Simulation summary

| compound | symmetry | system | theory | remark | electron affinity [eV] | observed |
|---|---|---|---|---|---|---|
| BiGaTeO6(11-20) slab | P312 | 10.4 Å slab | LDA | - | 5.14 | - |
| CdGeN2 | I-42d | (110) surface, 8.6 Å film | mTASK | - | 3.50 | - |
| K2HgCl4(010) slab | C2/m | 10.4 Å slab | PBEsol | - | 4.29 | - |
| In3Ga3SeTe5 | Cm | sheet, 1 layer | PBEsol+D3(BJ) | doubtful | 3.76 | - |
| potassium chloroaurate(001) slab | P21/c | 6.0 Å slab | PBEsol | - | 5.03 | - |
| beta-InSe | P63/mmc | sheet, 1 layer | HSE06@PBE | - | 4.09 | InSe (layered, R3m): electron affinity 4.45 eV (few layers) |
| ordered Ga0.6Al0.4Sb(100) slab | C2 | 4.8 Å slab | HISS | - | 4.53 | - |
| Cu2ZnSiO4(010) slab | C2/m | 7.0 Å slab | r2SCAN | - | 3.64 | - |
| KLiS | P63/mmc | (11-20) surface, 4.2 Å film | BEEF-vdW | - | 2.15 | - |
| Ba2AgAuAs2 | P-6m2 | (11-20) surface, 4.5 Å film | HSE06 | - | 2.31 | - |
| AsSeCl | C2/m | isolated sheet, 2-layer slab | rVV10 | - | 5.01 | - |
| ordered Cd0.8Hg0.2Te(100) slab | I-4m2 | 9.2 Å slab | rev-vdW-DF2 | - | 3.99 | - |
| Cs4RuO4(001) slab | I4/m | 5.9 Å slab | HSE06 | not the ground state | 0.70 | - |
| K2YO6I | Fm-3m | (110) surface, 8.7 Å film | HSE12 | - | 3.14 | - |
| cadmium silicon diphosphide chalcopyrite(110) slab | - | 10.0 Å slab | PBEsol | - | 4.45 | - |
| lithium zinc orthophosphate(100) slab | I-4 | 11.8 Å slab | PBEsol | - | 3.85 | - |
| thallium(III) oxychloride | - | Br_Cl defect in a sheet, 1/8 substitution | r²SCAN+rVV10 | doubtful | 6.26 | - |
| Bi2Se3 | R-3c | (0001) surface, 6.5 Å film | r2SCAN | - | 3.80 | - |
| LaCN2F(110) slab | P21/m | 9.4 Å slab | r²SCAN+rVV10 | - | 2.14 | - |
| SrAuP(001) slab | P213 | 13.1 Å slab | HISS | - | 3.45 | - |
| GeSSe | P21/c | isolated sheet, 2-layer slab | r²SCAN+rVV10 | - | 3.88 | - |
| KAgC2 | P4/mmm | (110) surface, 12.0 Å film | PBEsol | - | 2.89 | - |
| In5S7(110) slab | C2/m | 7.2 Å slab | PBEsol+D3(BJ) | - | 4.82 | - |
| TaTi2O6(001) slab | P42/mnm | 17.9 Å slab | BLYP | - | 3.05 | - |
| dipotassium hexafluoronickelate(110) slab | Fm-3m | 11.4 Å slab | PBEsol | - | 6.43 | - |
| Hf2TiSnS8 | C2/m | isolated sheet, number of layers: 1 | r²SCAN+D3(BJ) | - | 5.77 | - |
| Ga2Al3Sb5 | I-4m2 | (100) surface, 8.7 Å film | BEEF-vdW | - | 4.16 | - |
| TlHF2 | - | (100)-oriented film, ca. 9 Å thick, in the ordered crystal's own setting | MVS | - | 3.00 | - |
| gallium monosulfide | C2/m | isolated sheet, 2-layer slab | MS1 | - | 3.36 | - |
| mercury(II) sulfide(100) slab | Pmn21 | 3.8 Å slab | r2SCAN | - | 4.14 | - |
| zirconium disulphide(001) slab | Fd-3m | 10.3 Å slab | r²SCAN+SOC | - | 5.16 | - |
| Pb3Sn2Se5 | - | (010)-oriented film, ~9 Å thick ({100} of the parent cubic lattice), outermost Sn replaced by Mg | PBEsol | - | 4.04 | - |